- In3PAsSb (0 1 0) (space group Cm), 4.4 Å thick film: r²SCAN electron affinity (EA) 3.52 eV
- ordered Mg3As0.5P1.5 (space group R-3m): GGA-PBE effective mass of electrons 0.30 m0
- NbGa3 (space group I4/mmm): GGA-PBEsol D(E) averaged from about 0.2 eV below to about 0.2 eV above EF 0.167 states/eV per atom
- ordered In0.5Ga0.5Se (space group P4/mmm), As-for-Se substitution (As_Se) (next to 2 Ga and 4 In), on 1 of 16 sublattice sites: r²SCAN D(E) averaged from about 0.4 eV below to about 0.4 eV above EF 0.346 states/eV per atom
- CsRbNi2Cl6 (space group P-6m2): r²SCAN calculated band gap Eg 2.31 eV
- TiTaGe2 (space group Amm2): GGA-PBE D(E) averaged from about 0.2 eV below to about 0.2 eV above EF 0.488 states/eV per atom, average band velocity magnitude at EF 5.789 10⁵ m/s, VRH shear modulus G 43.40 GPa, Young's modulus (Voigt–Reuss–Hill average) 118.3 GPa, VRH Poisson's ratio 0.363, isotropic aggregate VP 4.664 km s⁻¹
- NbWS4 (space group Pm), freestanding sheet, 1L: r²SCAN D(E) averaged from about 0.2 eV below to about 0.2 eV above EF 0.442 states/eV per atom
- ZnO (10-10), 8.4 Å thick film: PBE+rVV10L electron affinity (EA) 4.81 eV [experimental value: electron affinity 4.6 eV ((10-10) face)]